[DFT-r2SCAN] Si2CGe in Pmn21, (100) surface, 5.1 Å film (remark: doubtful: it includes the strain energy of another functional's geometry): surface energy = 1.44 J/m²
[DFT-PBEsol] VPtNi in Imm2, (010) surface plane, 3.7 Å thick: computed band gap = 0.00 eV
[DFT-PBE] HfSiO4 in I41/amd, phosphorus on the oxygen site (P_O), 1 out of 24: net spin moment of the cell = 1 μB, largest spin moment on one atom = 0.277 μB
[PET-OMat-S (machine-learned potential)] Ta2Nb2CN3 in P3m1: elastic constant C44 = 175.7 GPa, Poisson's ratio (Hill average) = 0.240, longitudinal speed of sound in a polycrystal = 7.188 km/s, transverse speed of sound in a polycrystal = 4.204 km/s, elastic Debye temperature = 620.8 K
[DFT-PBEsol] TaVN2 in Imm2, (100) surface plane, 4.3 Å thick: density of states within about 0.2 eV of the Fermi level = 1.004 states/eV per atom
[PET-OMAD-S (machine-learned potential)] ordered Sn0.25Ge0.75 in P-4m2: shear modulus (Hill average) = 28.58 GPa, Young's modulus (Hill average) = 73.05 GPa, energy of mixing from Ge and Sn in the Fd-3m structure = 39.25 meV/atom, Poisson's ratio (Hill average) = 0.278, longitudinal speed of sound in a polycrystal = 4.130 km/s, transverse speed of sound in a polycrystal = 2.290 km/s
[RPBE] hcp Ag in P63/mmc, (0001) surface plane, 14.1 Å thick: density of states within about 0.2 eV of the Fermi level = 0.285 states/eV per atom
[PBE+U] Li2CrO3 in C2/c, (001) surface plane, 9.3 Å thick: largest spin moment on one atom = 2.102 μB
[DFT-PBEsol] GaN, (10-10)-oriented slab, roughly 8 Å in thickness, outermost Ga sites occupied by Sc: ionization potential = 3.67 eV
[PBE0@PBE] wurtzite CdTe in P63mc, (10-10) surface, 4.0 Å film: electron affinity = 3.14 eV [expt.: CdTe (zinc blende, F-43m): electron affinity = 4.28 eV (300 K)]
[HSE06@PBE] NaLiAsPN4 in I-4: computed widest gap near the Fermi level = 5.554 eV, computed gap between filled and empty levels = 5.554 eV
[DFT-PBEsol] ordered W0.5Mo0.5Ge0.5Si1.5 in Amm2, (010) surface plane, 9.1 Å thick: density of states within about 0.2 eV of the Fermi level = 0.477 states/eV per atom
[HSE06@PBE] Li3Sb in P63/mmc, (11-20) surface plane, 9.1 Å thick: computed smallest direct gap = 1.216 eV [expt.: Li3Sb (Fm-3m): smallest direct gap = 3.1 eV (film, optical)]
[DFT-PBEsol] SrSc2ZrO6 in Pmc21, neutral vacant scandium site (Vac_Sc), 40-atom supercell: mean outward shift of the defect site's first shell of neighbours = 0.137 Å, largest shift of a host atom = 0.322 Å
[DFT-PBE] CdScInO4 in R3m, (11-20) surface, 7.0 Å film: electron affinity = 4.12 eV
[rev-vdW-DF2] NbWMo2S8 in Pmm2, Br substituting for S (next to 1 Mo and 2 Nb), 1 in 16: substitution energy = -0.11 eV
[DFT-r2SCAN] FeB4 in Pnnm, (001) surface, 4.5 Å film (remark: doubtful: it includes the strain energy of another functional's geometry): surface energy = 2.69 J/m²
[rev-vdW-DF2] GeI2 in R-3m, 2D sheet, layer count 3: ionization potential = 5.95 eV
[DFT (LDA)] Ga2AlAs3 in P3m1, (11-20) surface plane, 8.0 Å thick: ionization potential = 5.15 eV
[rVV10] Pb4SO3 in Pm: volume = 23.0 Å³ per atom
[rSCAN] Mg10ZnCdO12 in P-1: computed band gap = 3.73 eV
[DFT-PBE] ordered TiTa0.5Nb0.5Co6 in I4/mmm (remark: doubtful: it includes the strain energy of another functional's geometry): formation energy = -0.21 eV per atom
[DFT-PBE] Ta2NbVO10 in Pm (remark: doubtful: it includes the strain energy of another functional's geometry): energy of mixing from TaNbO5 and TaVO5 in the P2/m structure = 15.96 meV/atom
[PBE0] AlNbO4 in Pbcn, (010) surface, 5.6 Å film: computed smallest direct gap = 6.356 eV